DFT results

GGA-PBEsol predicts that AlGeMn<sub>2</sub> in #123 has a unit-cell parameter a of 2.909 Å, a c lattice constant of 5.739 Å, a ρ<sub>calc</sub> of 7.164 g/cm³ and an average distance from each atom to its closest neighbor of 2.482 Å. GGA-PBEsol predicts that Fe2Co4Si3Ge in Pmm2 (+2% uniaxial strain along [001]) has a unit-cell parameter a of 3.705 Å, a b-axis lattice constant of 4.811 Å, a c lattice constant of 6.637 Å, a ρ<sub>calc</sub> of 7.078 g/cm³, an average distance from each atom to its closest neighbor of 2.351 Å and a minimum first-shell distance around Si of 2.299 Å. r²SCAN predicts that Al<sub>3</sub>MnSi<sub>2</sub>Zr<sub>3</sub> in #189 has a unit-cell parameter a of 6.584 Å, a c lattice constant of 3.988 Å, a ρ<sub>calc</sub> of 5.166 g/cm³ and an average distance from each atom to its closest neighbor of 2.577 Å. r²SCAN gives Mo<sub>5</sub>Nb<sub>2</sub> in #139 (+0.8% axial strain in the [110] direction) a unit-cell parameter a of 3.192 Å, a c lattice constant of 22.37 Å, a ρ<sub>calc</sub> of 9.696 g/cm³, an average distance from each atom to its closest neighbor of 2.736 Å, a minimum first-shell distance around Nb of 2.766 Å and a first-shell Nb bond distance (max.) of 2.810 Å. r²SCAN+D3(BJ) predicts that Pt<sub>3</sub>S<sub>3</sub>SeTe<sub>4</sub>Ti in #8 has a unit-cell parameter a of 23.57 Å, a b-axis lattice constant of 3.744 Å, a c lattice constant of 6.322 Å, a ρ<sub>calc</sub> of 7.963 g/cm³, an average distance from each atom to its closest neighbor of 2.497 Å and a ∠(a, c) of the conventional cell of 99.77 degrees. r²SCAN predicts that ordered In<sub>0.8</sub>Ga<sub>0.2</sub>P<sub>0.8</sub>Sb<sub>0.2</sub> in #160 has a unit-cell parameter a of 4.198 Å, a c lattice constant of 51.81 Å, a ρ<sub>calc</sub> of 4.880 g/cm³ and an average distance from each atom to its closest neighbor of 2.528 Å. r²SCAN gives La<sub>6</sub>O<sub>12</sub>U in #148 a unit-cell parameter a of 10.48 Å, a c lattice constant of 9.993 Å, a ρ<sub>calc</sub> of 6.623 g/cm³, an average distance from each atom to its closest neighbor of 2.262 Å, a minimum first-shell distance around La of 2.358 Å and a first-shell La bond distance (max.) of 2.794 Å. As measured, La6O12U (R-3) has a = 10.468, c = 9.982 Å (diffraction). r²SCAN gives ordered Ba<sub>0.5</sub>Sr<sub>0.5</sub>Co<sub>2</sub>P<sub>4</sub> in #123 ((001) in-plane biaxial strain of +2%) a unit-cell parameter a of 6.710 Å, a c lattice constant of 5.353 Å, a ρ<sub>calc</sub> of 4.882 g/cm³, an average distance from each atom to its closest neighbor of 2.314 Å, a minimum first-shell distance around Co of 2.172 Å and a first-shell Co bond distance (max.) of 2.186 Å.